Crystal & Space group & System & Method & Remark & Result & experimental value \\
\hline
ZnPt$_{2}$In & Pmm2, no. 25 & at the lattice parameters of MgPt$_{2}$In & SCAN & - & near-Fermi-level density of states (DOS, window half-width ≈ 0.2 eV) 0.266 states/eV per atom; mean magnitude of the group velocity on the Fermi surface 10.93 10⁵ m/s & - \\
Sr2PbO4-type cadmium stannate & - & (100)-plane biaxial strain: +2.4%, cell clamped out of plane & GW (G₀W₀@r²SCAN) & - & calculated energy gap 1.44 eV & - \\
Sr$_{2}$BiSbO$_{6}$ & R$\bar{3}$, no. 148 & - & DD-RSH-CAM & - & calculated smallest valence-to-conduction band gap at the same k-point 4.952 eV & - \\
HfZrCGe & P$\bar{6}$m2, no. 187 & - & GGA-PBEsol & - & lowest optical-branch frequency at the BZ center (negative for an imaginary mode) 65.99 cm⁻¹; ρ$_{ab}$ (phonon-limited, 300 K) 21.04 micro-ohm cm; c-axis electron-phonon resistivity at 300 K 35.67 micro-ohm cm; electron-phonon coupling parameter 0.375; conduction-electron mean free path at 300 K 7.384 nm & - \\
MoRh$_{2}$Cu & Pmmm, no. 47 & - & r²SCAN & - & ρ$_{calc}$ 11.12 g/cm³; average nearest-neighbor distance 2.646 Å; cell length a 2.746 Å; b-axis lattice constant 3.633 Å; c 5.469 Å; mean Rh-site bond distance (CN = 12) 2.684 Å & - \\
CoPt$_{8}$ & I4/mmm, no. 139 & (001)-plane biaxial strain: +1.5%, cell clamped out of plane & DFT-LDA & - & net spin moment 0.45 μB per atom & - \\
Y2ScPt6Pd3 & C2/m & - & DFT-LDA & - & near-Fermi-level density of states (DOS, window half-width ≈ 0.4 eV) 0.698 states/eV per atom & - \\
Hg$_{2}$Zn$_{3}$STe$_{4}$ & R3m, no. 160 & - & PET-OMAD-S+D3(BJ) (machine-learned potential) & - & elastic tensor component C$_{44}$ 12.47 GPa; VRH Poisson's ratio 0.368; longitudinal wave velocity of the polycrystalline aggregate 3.246 km/s; aggregate shear-wave velocity V$_{S}$ 1.482 km/s; Debye temperature from elastic constants 164.6 K & - \\
Pd$_{5}$GaP & P4/mmm, no. 123 & - & HSE & - & calculated energy gap 0.00 eV & - \\
In2GaAlP4 & Pm & -3% uniaxial strain along [010] & GFN1-xTB (tight binding) & - & strain energy 5.996 meV atom⁻¹; uniaxial stress (+ tensile, − compressive) -2.735 GPa & - \\
boron phosphide & P$\bar{6}$m2, no. 187 & - & WC & - & formation energy from the elements 0.74 eV per atom & BP (cubic, F-43m): formation enthalpy -29 kcal/mol (295 K, from violet phosphorus) \\
Ca$_{2}$Rh$_{3}$Al & R$\bar{3}$m, no. 166 & - & OFR2 & - & near-Fermi-level density of states (DOS, window half-width ≈ 0.2 eV) 0.505 states/eV per atom & - \\
Pt$_{6}$Zn$_{2}$N & P4/mmm, no. 123 & - & SevenNet-0 (machine-learned potential) & doubtful: it relaxed to a cell whose proportions differ from the given one's by over 8% & mean atomic volume 14.1 A^3/atom & - \\
Zr$_{2}$SnS$_{2}$Se$_{4}$ & P3m1, no. 156 & uniaxially strained by +2.4% along [11$\bar{2}$0] & HISS & - & calculated smallest valence-to-conduction band gap at the same k-point 1.881 eV & - \\
V2TaSn & Cmcm & -1.5% biaxial strain in the (001) plane & GGA-PBEsol & - & near-Fermi-level density of states (DOS, window half-width ≈ 0.2 eV) 0.876 states/eV per atom; strain energy 7.303 meV atom⁻¹; average in-plane stress (tensile positive) -4.895 GPa & - \\
Ca2CuO3 & Immm & +0.5% uniaxial strain along [001] & PET-MAD-S 1.6 (machine-learned potential) & - & lowest optical-branch frequency at the BZ center (negative for an imaginary mode) 165.8 cm⁻¹ & - \\
Sr$_{2}$HgO$_{3}$ & R$\bar{3}$m, no. 166 & - & HSE & - & formation energy from the elements -2.07 eV per atom & - \\
TiRuIrAl & F-43m & - & PET-OMat-S (machine-learned potential) & - & mean atomic volume 14.2 A^3/atom & - \\
SnGe$_{3}$Si$_{6}$ & R3m, no. 160 & - & MACE-MPA-0 (machine-learned potential) & - & mean atomic volume 22.6 A^3/atom & - \\
Ti$_{5}$Mo$_{3}$ & Im$\bar{3}$m, no. 229 & - & GGA-PBEsol & - & near-Fermi-level density of states (DOS, window half-width ≈ 0.2 eV) 1.618 states/eV per atom; arithmetic mean of the Voigt and Reuss shear moduli 38.14 GPa; Hill Young's modulus E$_{H}$ 106.4 GPa; elastic tensor component C$_{11}$ 220.2 GPa; elastic tensor component C$_{12}$ 141.8 GPa; elastic tensor component C$_{44}$ 37.45 GPa & - \\
Nb$_{3}$TeSe$_{8}$ & C2/m, no. 12 & - & r²SCAN+D3(BJ) & - & mean atomic volume 23.4 A^3/atom & - \\
CdZn$_{3}$SeTe$_{3}$ & R3m, no. 160 & under an applied pressure of 8 GPa & GGA-PBEsol & without LO-TO splitting & ω$_{max}$(Γ) 257 cm⁻¹ & - \\
WRu & Cmmm, no. 65 & - & r²SCAN & - & electron-phonon coupling parameter 0.352; conduction-electron mean free path at 300 K 12.36 nm & - \\
molybdenum mononitride & P6$_{3}$/mmc, no. 194 & - & r²SCAN-L & - & mean atomic volume 10.1 A^3/atom & MoN (P63mc): volume 10.01 Å³/atom (diffraction) \\
WCuNi$_{2}$ & I$\bar{4}$m2, no. 119 & - & DFT-LDA & - & calculated energy gap 0.00 eV & - \\
Al$_{2}$Si$_{2}$S$_{3}$O$_{3}$ & P1, no. 1 & - & DD-r²SCANH & - & calculated energy gap 4.19 eV & - \\
Mg$_{6}$Al$_{2}$N & Fm$\bar{3}$m, no. 225 & - & WC & - & formation energy from the elements -0.23 eV per atom & - \\
CoRh$_{2}$Ir & I$\bar{4}$m2, no. 119 & - & GGA-PBEsol & - & net spin moment 0.48 μB per atom & - \\
WV$_{3}$C$_{4}$ & P$\bar{6}$m2, no. 187 & at the lattice parameters of WMo$_{3}$C$_{4}$ & HSE12 & - & calculated energy gap 0.00 eV & - \\
NaLiCdO$_{2}$ & P3m1, no. 156 & +3% equibiaxial strain in (11$\bar{2}$0) & r²SCAN+D4 & - & mean atomic volume 12.7 A^3/atom & - \\
Y$_{2}$PbSnO$_{6}$ & R$\bar{3}$, no. 148 & - & GGA-PBEsol & - & calculated smallest valence-to-conduction band gap at the same k-point 3.252 eV & - \\
In5P3As2 & C2 & - & GGA-PBEsol & - & lowest optical-branch frequency at the BZ center (negative for an imaginary mode) 63.25 cm⁻¹ & - \\